Computed values

| Crystal | Space group | Theory | Remark | ω_max(Γ) [cm⁻¹] | experimental value |
|---|---|---|---|---|---|
| tetragonal potassium azide | I4/mcm | DFT-PBEsol | without LO-TO splitting | 2099 | highest zone-centre phonon = 2030 cm⁻¹ (powder, IR spectroscopy) |
| Rb4Sr4AsPBi2 | I4mm | hybrid DFT (HSE06) | without LO-TO splitting | 187 | - |
| LaPdIn2Si | Imm2 | DFT-PBEsol | without LO-TO splitting | 327 | - |
| TaSi | Pnma | PET-OMAD-S (machine-learned potential) | without LO-TO splitting | 432 | - |